Computed values

formula, space group, system, functional, result, measured
CaIr4Zn2Ge2, "I4/mmm, #139", compare: mixture, DFT-PBEsol, PBEsol equilibrium volume 15.72 A^3/atom; PBEsol formation energy -0.410 eV atom⁻¹, -
Tl4Mn3Cl12, "Im-3m, #229", -, DFT-r2SCAN, net magnetic moment μ 0.68 Bohr magnetons per atom, -
Mn3FeIr2, "I41md, #109", -, DFT-r2SCAN, largest atom-resolved magnetic moment 3.60 Bohr magnetons; magnetisation μ0M 0.00 T; magnitude of the spin polarisation P at the Fermi energy 0.0 %; E(lowest non-FM order) − E(FM) -327 meV per magnetic atom, -
KLiBi2Te4, "R-3m, #166", -, DFT-HSE06, calculated E_gap 1.52 eV, -
NpPd2Sb2, I4/mmm, -, DFT-PBE, largest atom-resolved magnetic moment 4.02 Bohr magnetons; magnetisation μ0M 0.00 T; magnitude of the spin polarisation P at the Fermi energy 0.0 %; E(lowest non-FM order) − E(FM) -7 meV per magnetic atom, -
Sr2Br3, "P63mc, #186", -, DFT-r2SCAN, r2SCAN high-frequency relative permittivity 4.94, -
CaAgCuF6, "R-3, #148", -, DFT-r2SCAN, ρ 4.09 g/cm^3; cohesive energy (E_coh) 3.96 eV atom⁻¹, -
rhombohedral CsGeCl3, -, -, r²SCAN+rVV10, ρ 3.37 g/cm^3; energy relative to competing phases -16 meV per atom; cohesive energy (E_coh) 3.35 eV atom⁻¹, CsGeCl3 (hexagonal): density = 3.15 g/cm³ (298 K)
RbCuCrS3, Cmcm, -, DFT-r2SCAN, mean atomic volume 21.0 A^3/atom, -
TlMo3S3, "P63/m, #176", -, "derived from a Pourbaix diagram (r²SCAN, with tabulated energies of ions and oxides)", highest energy above the Pourbaix hull per Mo atom at pH 0 for potentials from −0.2 to 0.2 V 0.96 eV, -
LuMnFeO4, "R3m, #160", -, "r²SCAN+U, by a search for non-collinear orders", net magnetic moment (non-collinear calculation) 0.00 μB per formula unit, -
CsPdF3, "I4/mcm, #140", -, r²SCAN+rVV10, mean atomic volume 17.0 A^3/atom, -